First-principles data

At the PET-OMat-S (machine-learned potential) level, Nb2NiPt (C2/m) shows a GH of 44.32 GPa, a polycrystalline Young's modulus (Hill) of 124.0 GPa, a Γ-point frequency of the computational cell's topmost phonon branch of 255.6 cm-1, a Poisson's ratio from the Hill-averaged bulk and shear moduli of 0.399, a vL (polycrystal) of 4.744 km/s and a polycrystalline transverse sound velocity of 1.946 km/s.
According to PET-OMat-S (machine-learned potential), La6PtSe5 (C2/m) has a GH of 28.11 GPa, a polycrystalline Young's modulus (Hill) of 73.53 GPa, a Poisson's ratio from the Hill-averaged bulk and shear moduli of 0.308, a vL (polycrystal) of 3.835 km/s, a polycrystalline transverse sound velocity of 2.020 km/s and a Debye characteristic temperature from elastic data of 219.9 K.
According to PET-MAD-S 1.6+D3(BJ) (machine-learned potential), BiSbSe4 (P-1, triclinic) has a GH of 9.75 GPa, a polycrystalline Young's modulus (Hill) of 25.70 GPa, a Γ-point frequency of the computational cell's topmost phonon branch of 255.0 cm-1, a mixing energy relative to SbSe2 and BiSe2 in the C2/m structure of 0.685 meV per atom and a Poisson's ratio from the Hill-averaged bulk and shear moduli of 0.318.
According to HSE, Rb5CuSb2 (rubidium copper antimonide) (R-3m, rhombohedral) has a GH of 4.92 GPa, a polycrystalline Young's modulus (Hill) of 13.36 GPa, a C11 of 28.55 GPa, a C12 of 12.91 GPa, a C13 of 4.62 GPa and a C33 of 38.64 GPa.
At the MACE-MPA-0 (machine-learned potential) level, BaSr2CrF8 (barium strontium chromium fluoride) (P-1, triclinic) shows a GH of 19.40 GPa, a polycrystalline Young's modulus (Hill) of 46.96 GPa, a Poisson's ratio from the Hill-averaged bulk and shear moduli of 0.210, a vL (polycrystal) of 3.606 km/s, a polycrystalline transverse sound velocity of 2.185 km/s and a Debye characteristic temperature from elastic data of 276.4 K.
At the MACE-MPA-0 (machine-learned potential) level, the La-Pd-Ag-Sn compound LaPdAgSn2 (P4/nmm, tetragonal) shows a GH of 24.24 GPa, a polycrystalline Young's modulus (Hill) of 65.89 GPa, a C11 of 107.1 GPa, a C12 of 55.78 GPa, a C13 of 69.37 GPa and a C33 of 98.42 GPa.
According to MACE-MPA-0 (machine-learned potential), Li3CdTi4Al4Ga4 (Fmm2, orthorhombic) has a GH of 58.34 GPa, a polycrystalline Young's modulus (Hill) of 143.1 GPa, a Γ-point frequency of the computational cell's topmost phonon branch of 415.5 cm-1, a mixing energy relative to CdTiAlGa and LiTiAlGa in the Pmm2 structure of 7.947 meV per atom, a Poisson's ratio from the Hill-averaged bulk and shear moduli of 0.227 and a vL (polycrystal) of 5.916 km/s.
According to r²SCAN, ScCuSe2 (P-3m1) has a GH of 27.80 GPa, a polycrystalline Young's modulus (Hill) of 74.77 GPa, a C11 of 133.4 GPa, a C12 of 52.37 GPa, a C13 of 51.14 GPa and a C33 of 147.7 GPa.
At the SevenNet-l3i5 (machine-learned potential) level, MgAlFe2Ni4C2 (I4/mmm) shows a GH of 64.46 GPa, a polycrystalline Young's modulus (Hill) of 172.7 GPa, a Γ-point frequency of the computational cell's topmost phonon branch of 671.0 cm-1, a mixing energy relative to MgFeNi2C and AlFeNi2C in the P4/mmm structure of -0.486 meV per atom, a Poisson's ratio from the Hill-averaged bulk and shear moduli of 0.340 and a vL (polycrystal) of 6.463 km/s.
At the PET-MAD-S 1.6 (machine-learned potential) level, Na5AuBr3Cl (Cm) shows a GH of 12.45 GPa, a polycrystalline Young's modulus (Hill) of 31.43 GPa, a Γ-point frequency of the computational cell's topmost phonon branch of 185.7 cm-1, a mixing energy relative to Na5AuCl4 and Na5AuBr4 in the C2/m structure of 2.840 meV per atom, a Poisson's ratio from the Hill-averaged bulk and shear moduli of 0.262 and a vL (polycrystal) of 3.175 km/s.
According to SevenNet-l3i5 (machine-learned potential), MgSiPAs (Cc, monoclinic) has a GH of 24.88 GPa, a polycrystalline Young's modulus (Hill) of 66.36 GPa, a Poisson's ratio from the Hill-averaged bulk and shear moduli of 0.334, a vL (polycrystal) of 5.860 km/s, a polycrystalline transverse sound velocity of 2.927 km/s and a Debye characteristic temperature from elastic data of 345.6 K.
Experiment gives Sc2O3 (Ia-3) a shear modulus of 90.52 GPa (sonic resonance), a Young's modulus of 225 GPa (ceramic), a Poisson's ratio of 0.288 (polycrystal, 99.8% dense, ultrasonic pulse-echo), a longitudinal speed of sound of 8.8 km/s (at room temperature, by ultrasonic pulse-echo, on a polycrystal) and a transverse speed of sound of 4.801 km/s (polycrystal, 99.8% dense, ultrasonic pulse-echo). At the GGA-PBEsol level, Gd2S3-type scandium oxide shows a GH of 81.26 GPa, a polycrystalline Young's modulus (Hill) of 212.8 GPa, a Poisson's ratio from the Hill-averaged bulk and shear moduli of 0.309, a vL (polycrystal) of 8.074 km/s, a polycrystalline transverse sound velocity of 4.240 km/s and a Debye characteristic temperature from elastic data of 652.4 K.
When PbSe (Fm-3m) is measured, the shear modulus is 25.3 GPa (300 K, ultrasonic pulse-echo), the Young's modulus is 66.9 GPa (clausthalite), the C11 is 123.7 GPa (300 K), the C12 is 19.8 GPa (rock salt, 195.8 K), the C44 is 15.9 GPa (rock salt, 298 K) and the Poisson's ratio is 0.28. According to DFT-LDA, rock-salt lead selenide (Fm-3m, cubic) has a GH of 32.11 GPa, a polycrystalline Young's modulus (Hill) of 81.74 GPa, a C11 of 154.6 GPa, a C12 of 12.66 GPa, a C44 of 17.66 GPa and a Poisson's ratio from the Hill-averaged bulk and shear moduli of 0.273.
At the PET-OMAD-S (machine-learned potential) level, La2AlSi (lanthanum aluminum silicide) (Amm2, orthorhombic) shows a GH of 21.45 GPa, a polycrystalline Young's modulus (Hill) of 57.38 GPa, a Poisson's ratio from the Hill-averaged bulk and shear moduli of 0.337, a vL (polycrystal) of 4.096 km/s, a polycrystalline transverse sound velocity of 2.029 km/s and a Debye characteristic temperature from elastic data of 227.4 K.
According to SevenNet-l3i5 (machine-learned potential), Rb3Cd2Cl7 (I4/mmm) has a GH of 8.71 GPa, a polycrystalline Young's modulus (Hill) of 22.91 GPa, a C11 of 38.86 GPa, a C12 of 11.07 GPa, a C13 of 12.58 GPa and a C33 of 34.93 GPa.
According to MACE-MPA-0 (machine-learned potential), the Ta-Nb-W compound Ta2NbW3 (Cmmm, orthorhombic) has a GH of 92.67 GPa, a polycrystalline Young's modulus (Hill) of 251.1 GPa, a Poisson's ratio from the Hill-averaged bulk and shear moduli of 0.355, a vL (polycrystal) of 5.025 km/s, a polycrystalline transverse sound velocity of 2.385 km/s and a Debye characteristic temperature from elastic data of 310.1 K.
At the GFN1-xTB (tight binding) level, Ga7AlP4As4 (P3m1) shows a GH of 33.80 GPa, a polycrystalline Young's modulus (Hill) of 86.16 GPa, a C11 of 113.0 GPa, a C12 of 45.21 GPa, a C13 of 30.68 GPa and a C33 of 134.0 GPa.
According to PET-OMAD-S (machine-learned potential), ScAsSe (Pnma, orthorhombic) has a GH of 58.59 GPa, a polycrystalline Young's modulus (Hill) of 143.5 GPa, a Poisson's ratio from the Hill-averaged bulk and shear moduli of 0.225, a vL (polycrystal) of 5.344 km/s, a polycrystalline transverse sound velocity of 3.184 km/s and a Debye characteristic temperature from elastic data of 392.9 K.
According to MACE-MPA-0 (machine-learned potential), the Pt-Ni-Cu compound PtNiCu2 (P4mm, tetragonal) has a GH of 69.98 GPa, a polycrystalline Young's modulus (Hill) of 184.9 GPa, a C11 of 291.9 GPa, a C12 of 90.76 GPa, a C13 of 148.9 GPa and a C33 of 195.6 GPa.
According to MACE-MPA-0 (machine-learned potential), the Ru-Co-Cu-Al compound RuCoCu2Al6 (P3m1, trigonal) has a GH of 75.33 GPa, a polycrystalline Young's modulus (Hill) of 189.9 GPa, a C11 of 220.5 GPa, a C12 of 79.27 GPa, a C13 of 76.06 GPa and a C33 of 291.9 GPa.
According to PET-MAD-S 1.6 (machine-learned potential), Ta3V2Re6Si (tantalum vanadium rhenium silicide) (Cmmm, orthorhombic) has a GH of 101.3 GPa, a polycrystalline Young's modulus (Hill) of 263.1 GPa, a Γ-point frequency of the computational cell's topmost phonon branch of 269.1 cm-1, a mixing energy relative to V5Re6Si and Ta5Re6Si in the Cmmm structure of 37.45 meV per atom, a Poisson's ratio from the Hill-averaged bulk and shear moduli of 0.299 and a vL (polycrystal) of 4.621 km/s.
At the MACE-MPA-0 (machine-learned potential) level, Cd2HgZn3S6 (Pm) shows a GH of 21.05 GPa, a polycrystalline Young's modulus (Hill) of 56.26 GPa and a Poisson's ratio from the Hill-averaged bulk and shear moduli of 0.336.
At the rev-vdW-DF2 level, NaCl-type strontium sulfide shows a GH of 35.25 GPa, a polycrystalline Young's modulus (Hill) of 86.14 GPa, a C11 of 120.5 GPa, a C12 of 17.15 GPa, a C44 of 27.16 GPa and a Poisson's ratio from the Hill-averaged bulk and shear moduli of 0.222.
At the MACE-MPA-0 (machine-learned potential) level, Sc4GaGeC2 (P-6m2, hexagonal) shows a GH of 58.73 GPa, a polycrystalline Young's modulus (Hill) of 143.0 GPa, a C11 of 164.1 GPa, a C12 of 58.92 GPa, a C13 of 36.59 GPa and a C33 of 168.3 GPa.